Within DFT-r2SCAN, Zr2SiS2 (P4/nmm) is found to have a shear modulus G of 63 GPa and an elastic modulus of 157 GPa.
Within r²SCAN+U, Ni2Cr2Ti2O9 (P-3c1) (temperature: 300) is found to have a Γ_4ph/Γ_total of heat-carrying phonons at 300 K (r2SCAN+U, BTE) of 7.7 % and a phonon mean free path at 50% cumulative lattice thermal conductivity at 300 K (BTE, r2SCAN+U) of 72.3 nm.
ZnGa2SnP4 (I-4, No. 82) was studied in DFT-r2SCAN, where its net magnetic moment μ equals 0.0 μ_B/atom.
RaCu2O4 (Fmmm, No. 69) was studied in r²SCAN+U, where its D_calc equals 5.96 g/cm3 and its decomposition energy (negative if stable) equals -27 meV/atom.
Within DFT-r2SCAN, Ba3GaN3HF (Cc, No. 9) is found to have a ΔHf of -1.3 eV/atom.
Within DFT-r2SCAN, CoBO3(10-10) surface (P-31c, No. 163) (no spin) is found to have a surface energy γ of 1.9 J/m².
zinc-blende BP was studied in PBEsol, with HSE06's band energies, where its acoustic scattering fraction of the p-type resistivity ρac/ρ (nearest 5%) equals 55 %, its momentum relaxation time τm for holes equals 270 fs, its hole mobility along the highest-mobility axis (full matrix elements) equals 1100 cm² V⁻¹ s⁻¹, its magnitude of the Seebeck coefficient at a hole concentration of 10¹⁸ cm⁻³ in that model equals 440 uV/K, its valence-band DOS mass m*_DOS based on HSE06 band energies equals 0.92 m_0 and its hole mobility weighted by the density-of-states effective mass to the power 3/2 equals 940 cm² V⁻¹ s⁻¹.
La3Th4N7 (R3, No. 146) was studied in DFT-r2SCAN, where its mean atomic volume equals 18 A^3/atom.
TlCu3S2 (P21/c) was studied in perturbation theory (r²SCAN), where its electronic contribution to the dielectric constant as entered in AMSET equals 11.4.
Within DFT-r2SCAN, Zn3SeS2 (Imm2) is found to have a mean atomic volume of 21 A^3/atom.
Within DFT-r2SCAN, CdIr3O8(100) surface (Cmmm, No. 65) is found to have a surface energy γ of 1.0 J/m².
MgAs2O6 (P-31m, No. 162) was studied in DD-RSH-CAM with spin-orbit coupling, where its theoretical band gap Eg equals 7.1 eV.
Within r²SCAN+rVV10, rhombohedral Sb2Se3 (R-3m) is found to have a net magnetic moment μ of 0.0 μ_B/atom.
Within DFT-r2SCAN, Si12BC11 (P3m1, No. 156) (spin-orbit: if heavy) is found to have a r2SCAN square-wire resistivity ρ (w = 8 nm, T = 300 K, any SOC correction included) of 96.9 μΩ-cm.
Ta5B12 (R-3m) was studied in DFT-r2SCAN, where its D_calc equals 10.77 g/cm3, its cohesive energy of the solid equals 7.42 eV/atom and its electronic DOS g(EF) equals 0.121 per eV per atom.
Within DFT-r2SCAN, Ca2N (Pbcn) is found to have a compression modulus of 55 GPa. When Ca2N (R-3m) is measured, the bulk modulus is 45 GPa (synchrotron powder XRD in a diamond-anvil cell at room temperature).
KBa2AlTe4 (Pnma, No. 62) was studied in r²SCAN+rVV10, where its D_calc equals 4.75 g/cm3, its decomposition energy (negative if stable) equals 49 meV/atom and its cohesive energy of the solid equals 3.88 eV/atom.
orthorhombic ZnGeN2 (Pna21) (temperature: 300) was studied in r²SCAN+rVV10, where its lattice thermal conductivity along [001] at 300 K obtained by solving the BTE with r2SCAN force constants equals 71.97 W/m·K.
Ga3AsS3 (Pmn21, No. 31) was studied in r²SCAN+rVV10, where its ΔHf equals -0.7 eV/atom.
Within DFT-r2SCAN, CaCu3Se3 (P63/mmc, No. 194) is found to have a lowest plasma energy ħω_p over all polarisations of 1.36 eV, a median-to-maximum ratio of the plasma frequencies along the three principal axes of 1, a solar absorption efficiency of a flat surface of 65 %, a plasmonic figure of merit −ε′/ε″ at 1064 nm of 2.69, a spectral reflectance at 1064 nm of 62 % and a reflectivity difference ΔR between polarisations at λ = 1064 nm of 80 points.
Within r²SCAN+rVV10, GaF (P4/nmm, No. 129) is found to have a net magnetic moment μ of 0.0 μ_B/atom.
Co3Ni (P63/mmc, No. 194) was studied in G0W0@PBEsol, where its electron lifetime at 2 eV (G0W0 on PBEsol) equals 3.0 fs, its electron inelastic mean free path at 2 eV (G0W0 on top of PBEsol) equals 2.8 nm, its electron inelastic mean free path at 5 eV (G0W0 on top of PBEsol) equals 1.3 nm, its quasihole lifetime at 2 eV from one-shot GW on top of PBEsol equals 2.5 fs, its hot-hole inelastic scattering length at 2 eV by G0W0 starting from PBEsol equals 0.5 nm and its λ_maj/λ_min for 2 eV electrons (G0W0/PBEsol) equals 9.4.
Within Ziman's formula (on r²SCAN's electron-phonon coupling, with PBEsol's spin-orbit correction), Zr4Mo3Re3Tc2 (P4/mmm, No. 123) is found to have a temperature coefficient of the phonon-limited resistivity at 300 K (r2SCAN, with any spin-orbit correction) of 0.368 % per K.
Zn4Sb2Te3 (P2221, No. 17) was studied in r²SCAN+rVV10, where its ΔHf equals -0.3 eV/atom.
Within DFT-r2SCAN, Fe3Co (P4/mmm, No. 123) is found to have a D_calc of 8.21 g/cm3, a decomposition energy (negative if stable) of 5 meV/atom, a cohesive energy of the solid of 4.81 eV/atom and an electronic DOS g(EF) of 0.31 per eV per atom.
Within r²SCAN+rVV10, BeAl2S4 (Fd-3m, No. 227) is found to have a ΔHf of -1.3 eV/atom.
orthorhombic Cu8GeS6 was studied in HSEsol, where its theoretical band gap Eg equals 1.8 eV.
Within DFT-r2SCAN, TlRaO3 (I4/mcm) is found to have an αV/3 at 300 K (r2SCAN, full QHA) of 24.4 ×10⁻⁶ K⁻¹, a r²SCAN fraction of the positive part of CTE(300 K) compensated by modes with γi < 0 of 1 % and a Young's modulus times the square of the r2SCAN mean linear thermal expansion coefficient at 300 K of 39.5 J/(m³ K²).
Within r²SCANh, MgGa(CN2)2(OH) (P1, No. 1) is found to have a mean atomic volume of 12 A^3/atom.
Within DFT-r2SCAN, Na2Sn2S3 (Cm, No. 8) (carriers: holes, per-atom: 0.1) is found to have a SC transition temperature (r2SCAN, hole-doped, 0.1 h⁺/atom) of 5.6 K, a superconducting critical temperature Tc at a hole doping of 0.1 per atom (anisotropic theory, r2SCAN) of 5.8 K, an e-ph coupling parameter for 0.1 doped holes per atom using the r²SCAN functional of 1.12 and an ω_log (r2SCAN, 0.1 holes/atom) of 6.0 meV.
Within r²SCAN+D4, Al4O3(AsO4)2 (P-1, No. 2) (temperature: 300) is found to have a lattice thermal conductivity along [001] at 300 K obtained by solving the BTE with r2SCAN force constants of 2.66 W/m·K.
Within rev-vdW-DF2, hexagonal MoTe2 is found to have a net magnetic moment μ of 0.0 μ_B/atom.